{"formula": "hexagonal Si3C2Ge", "sg": "P6_3mc", "xc": "r²SCAN", "volume [Å³ per atom]": 13}
{"formula": "TaMoN2", "sg": "P3m1", "xc": "r²SCAN", "remark": "doubtful: it includes the strain energy of another functional's geometry", "formation energy [eV per atom]": -0.6}
{"formula": "rutile VO2", "sg": "P42/mnm", "xc": "PBE", "density of states within about 0.2 eV of the Fermi level [states/eV per atom]": 0.514, "spin polarisation near the Fermi level [%]": 96.47, "largest spin moment on one atom [μB]": 1.051}
{"formula": "monoclinic SnSi7Ge8", "sg": "Cm", "case": "+1.2% biaxial strain in the (100) plane", "xc": "PBE", "lattice constant a [Å]": 13.24, "lattice constant b [Å]": 4.057, "lattice constant c [Å]": 14.07, "density [g/cm³]": 4.000, "mean distance to the nearest neighbour [Å]": 2.441, "shortest distance from Ge to its first shell of neighbours [Å]": 2.401}
{"formula": "InBi", "sg": "Immm", "case": "+1% uniaxial strain along [100], other dimensions held", "xc": "MACE-MPA-0 (machine-learned potential)", "energy relative to the unstrained cell [meV/atom]": 0.713, "uniaxial stress, positive in tension [GPa]": 0.730}
{"formula": "monoclinic barium calcium magnesium arsenide BaCaMg4As4", "sg": "P2/m", "case": "-2.4% biaxial strain in the (001) plane", "xc": "PBEsol", "lowest optical phonon at the zone centre (negative if imaginary) [cm⁻¹]": 90.20}
{"formula": "WSSe", "case": "two-dimensional structure, +0.8% biaxial strain in its plane", "xc": "PBEsol+SOC", "remark": "doubtful", "ionization energy [eV]": 4.9}
{"formula": "InSe", "case": "sheet, -0.5% biaxial strain in its plane", "xc": "vdW-DF-cx", "electron affinity [eV]": 4.4}
{"formula": "As", "sg": "Cmce", "case": "+3% uniaxial strain along [001], other dimensions held", "experimental value": "unstrained As (Cmce): band gap 0.29 eV (quoted from a scanning tunnelling study)", "xc": "LDA (VWN)", "computed band gap [eV]": 0.0}
{"formula": "rhombohedral hafnium zirconium oxide Hf2Zr3O10", "sg": "R-3m", "case": "+3% biaxial strain in the (0001) plane", "xc": "PBEsol", "strain normal to the (0001) plane [%]": -3.434}
{"formula": "trigonal niobium hafnium sulfide NbHfS4", "sg": "P-3m1", "xc": "r2SCAN+rVV10", "density of states within about 0.2 eV of the Fermi level [states/eV per atom]": 0.375}
{"formula": "Cu2GaAlO4", "sg": "P2/m", "case": "at 10 GPa", "xc": "PBE+D3", "volume [Å³ per atom]": 10}